GaAl2In2Y3N8 (Cm), +1.2% uniaxial strain along [100] / DFT (PBEsol) / unit-cell parameter a: 21.34 Å / unit-cell parameter b: 3.203 Å / length of lattice vector c: 5.661 Å / D_calc: 6.328 g/cm³ / ⟨dNN⟩: 2.172 Å / min. Al–1NN distance: 2.051 Å
ScAlO3 (R3c) / GLLB-SC / directionally averaged hole effective mass (harmonic mean): 1.100 mₑ
Ga3PAsSb (Imm2) / GLLB-SC / calculated bandgap energy: 0.75 eV
BAlSb2 (R3m) / DFT-LDA / cell volume per atom: 22.8 Å³/atom
ZnGeN2 (P3m1), +0.75% biaxial strain in the (0001) plane / LAK / cell volume per atom: 12.2 Å³/atom; vs measured: unstrained ZnGeN2 (Pna21): volume 11.40 Å³/atom (diffraction)
wurtzite GaSb (P6_3mc) / DFT (PBEsol) (remark: without LO-TO splitting) / highest phonon wavenumber at q = 0 (without LO–TO splitting): 222 cm⁻¹; vs measured: GaSb (F-43m): highest zone-centre phonon 226 cm⁻¹ (by Raman scattering, on a bulk sample)
Ca2SnGeF8 (P4mm) / HSE06@PBE / calculated bandgap energy: 4.68 eV
rhombohedral TaBiBa2O6, +1% uniaxial strain along [1-100] / DFT (PBE) (remark: doubtful: the cells may differ in a second way, such as a distortion that only some of them made, so their differences needn't come from the stated change) / electron effective mass: 0.49 mₑ
gallium telluride (Ga2Te5) (I4/m) / HSE06 hybrid DFT / calculated bandgap energy: 1.33 eV; vs measured: Ga2Te5 (I4/m): smallest direct gap 1.36 eV (film, optical absorption corrected for scattering)
calcium cadmium mercury sulfide (CaCdHg6S8) (P-42m), at 2 GPa / GLLB-SC / electron effective mass: 0.11 mₑ
rhenium carbide (Re3C) (Cmcm), on the lattice of Re3B / r2SCAN meta-GGA / ⟨dNN⟩: 2.186 Å / average C-site bond length (6 nearest neighbors): 2.187 Å
beta-Zr (Im-3m) / CHGNet 0.3.0 (machine-learned potential) (remark: doubtful: the cell is unstable against strain in DFT) / shear modulus (VRH average): 11.73 GPa / Young's modulus E in the Hill approximation: 33.79 GPa / Hill-averaged Poisson ratio: 0.440 / vL (polycrystal): 4.076 km s⁻¹ / vt (polycrystal): 1.334 km s⁻¹ / Debye temperature (elastic): 159.0 K; vs measured: Debye temperature 212 K (bcc, approximate value); Zr (P63/mmc): shear modulus 34.8 GPa, Young's modulus 94.5 GPa, longitudinal speed of sound 4.65 km/s (polycrystal, 293 K), transverse speed of sound 2.25 km/s (polycrystal, 293 K); Zr (α, P63/mmc): Poisson's ratio 0.35
lanthanum gadolinium oxide (LaGdO3) (P3m1) / DFT (PBE) / magnetization M: 1.40 μB/atom
thorium silicide (ThSi2) (I4_1/amd) / r2SCAN meta-GGA / formation energy per atom: -0.62 eV atom⁻¹; vs measured: formation enthalpy -42 kcal/mol (Cc (tetragonal, α), 298 K)
face-centered cubic Ag / DFT (PBE) / bulk elastic modulus: 91 GPa; vs measured: bulk modulus 101 GPa (fcc, 298 K)
scandium indium oxide (ScIn3O6) (R3), -1% uniaxial strain along [0001] / MACE-MPA-0 (machine-learned potential) / total energy per atom referenced to zero strain: 0.638 meV/atom / uniaxial stress (tension positive): -1.577 GPa